Computed values

monoclinic CsBa6Zr7O21 in P2/m
functional: r2SCAN
remark: the magnetic order is undecided
maximum on-site magnetic moment: 0.08 Bohr magnetons
magnetisation μ0M: 0.02 T
unsigned degree of spin polarisation at EF: 61 %
energy of the lowest non-ferromagnetic order relative to the ferromagnetic state: 1 meV per magnetic atom

MnGe in P63/mmc
functional: r2SCAN
maximum on-site magnetic moment: 3.32 Bohr magnetons
magnetisation μ0M: 1.10 T
unsigned degree of spin polarisation at EF: 26 %
energy of the lowest non-ferromagnetic order relative to the ferromagnetic state: 107 meV per magnetic atom
experimental value: MnGe (B20 cubic, P213): ordered moment 1.83 μB (for Mn, 10 K, neutron powder diffraction); MnGe (B20, P213): saturation moment per atom 0.95 μB (in a saturating field, 5 K, approximate; field-induced technical saturation above about 13 T, helimagnet, magnetization curves)

In2V2O7 in C2/m
functional: r²SCAN+U
remark: the magnetic order is undecided
maximum on-site magnetic moment: 0.87 Bohr magnetons
magnetisation μ0M: 0.16 T
energy of the lowest non-ferromagnetic order relative to the ferromagnetic state: -0.1 meV per magnetic atom

trigonal V17S32 in P-3m1
functional: r2SCAN
remark: the magnetic order is undecided
maximum on-site magnetic moment: 1.79 Bohr magnetons
magnetisation μ0M: 0.28 T
energy of the lowest non-ferromagnetic order relative to the ferromagnetic state: 0.0 meV per magnetic atom

monoclinic BaIrO3 in C2/m
functional: r2SCAN
remark: the magnetic order is undecided
maximum on-site magnetic moment: 0.29 Bohr magnetons
magnetisation μ0M: 0.00 T
unsigned degree of spin polarisation at EF: 0.00 %
energy of the lowest non-ferromagnetic order relative to the ferromagnetic state: -1 meV per magnetic atom
experimental value: net moment 0.006 μB/atom (a weak ferromagnet's, saturated only at 20 T, at 5 K)

Fe5Ga2Sb2 in P42/m
functional: r2SCAN
maximum on-site magnetic moment: 2.84 Bohr magnetons
magnetisation μ0M: 1.01 T
unsigned degree of spin polarisation at EF: 1 %
energy of the lowest non-ferromagnetic order relative to the ferromagnetic state: 13 meV per magnetic atom

mcbirneyite (Cu3V2O8)
functional: r²SCAN+U
maximum on-site magnetic moment: 0.72 Bohr magnetons
magnetisation μ0M: 0.00 T
energy of the lowest non-ferromagnetic order relative to the ferromagnetic state: -5 meV per magnetic atom

monoclinic Na2RuO3 in C2/c
functional: r2SCAN
maximum on-site magnetic moment: 1.12 Bohr magnetons
magnetisation μ0M: 0.00 T
energy of the lowest non-ferromagnetic order relative to the ferromagnetic state: -22 meV per magnetic atom